rev-vdW-DF2 run on WMoO₆ in P2₁/m, #11 finished: average volume per atom = 12.7 A^3/atom
DFT (PBEsol) run on ThGa in Pnma, #62 finished: average volume per atom = 24.7 A^3/atom [experiment: volume = 25.58 Å³/atom (diffraction)]